DFT results

LDA gives B1 LaTe (remark: without LO-TO splitting) a highest Γ-point phonon frequency of 159 cm-1.
GGA-PBE gives Sc2CrFeO6 (space group No. 146) a formation energy per atom of -2.6 eV atom⁻¹.
r²SCAN predicts that ZrRu2Nb2N5 (space group No. 44) (pressurized to 10 GPa) has an electronic DOS in a window of about ±0.2 eV centered on the Fermi energy of 0.436 states/eV per atom.
r²SCAN predicts that L12-ordered Au3Ag (remark: doubtful) has an electronic DOS in a window of about ±0.2 eV centered on the Fermi energy of 0.260 states/eV per atom and a ⟨vF⟩ of 10.71 10⁵ m/s.
GFN1-xTB (tight binding) gives SnSi4C5 (space group No. 156) ([1-100]–[11-20] shear strain: +1.12%) an orientationally averaged effective hole mass (harmonic average) of 1.288 m_e, a strain energy per atom of 0.627 meV per atom and a τ_shear of 1.539 GPa.
GGA-PBEsol gives Ga2PSb (space group No. 160) a mean atomic volume of 24 Å3/atom.
GGA-PBE predicts that Au3CdNiSe4 (space group No. 215) has a formation energy per atom of 0.0 eV atom⁻¹.
LDA (VWN) predicts that Janus SnSSe has a calculated band gap of 0.6 eV. Measurements on SnSSe (alloy, P-3m1) find a band gap of 1.59 eV (nanostructure, diffuse reflectance).